Computed values

MgZn2O3 (space group Imm2) by PBE -> calculated bandgap energy 1.43 eV; vs observed: MgZn2O3 (alloy, P63mc): band gap = 3.99 eV (film, optical transmission)
SiS2O6 (space group P21/c) by r²SCAN -> E_form -1.70 eV/atom
B1 titanium carbide, (001) facet, 8.6 Å slab by PET-OMAD-S (machine-learned potential) -> surface energy per unit area 1.99 J m⁻²; vs observed: TiC (Fm-3m): mean surface energy = 1.19 J/m² (polycrystal)
Cu2GeSe4 (space group I-42m), (101) surface, 9.5 Å film by LDA -> density of states within about 0.2 eV of the Fermi energy 0.632 states/eV per atom
InSb3Se3Te3, neutral Te-on-Se antisite (site 1 of 3) in a sheet, 20-atom cell by PBEsol (remark: doubtful) -> electron affinity χ 4.91 eV
Nb3Te4 (space group P63/m), (0001) facet, 3.7 Å slab by r²SCAN -> density of states within about 0.2 eV of the Fermi energy 0.650 states/eV per atom
HfWO4 (space group Cmmm), (010) facet, 3.5 Å slab by WC -> WF 4.59 eV
AlGa2As3 (space group Cmc21) by PET-MAD-S 1.6+D3(BJ) (machine-learned potential) -> incompressibility 70 GPa
Y2TaNbO8 (space group C2) by PBE0@PBE -> calculated largest gap near EF 6.367 eV, calculated energy gap between occupied and unoccupied states 6.367 eV
Sb2SSeTe, point defect Se_Sb^× (next to 3 S and 3 Se) in a sheet, cell size N_atoms = 35 by PBEsol (remark: doubtful) -> WF 5.42 eV
ordered LiI0.5Cl0.5 (space group P4/mmm) by rSCAN -> calculated bandgap energy 5.22 eV
Sc3GaO6 (space group R-3) by MACE-MPA-0 (machine-learned potential) -> cell volume per atom 12.0 A^3/atom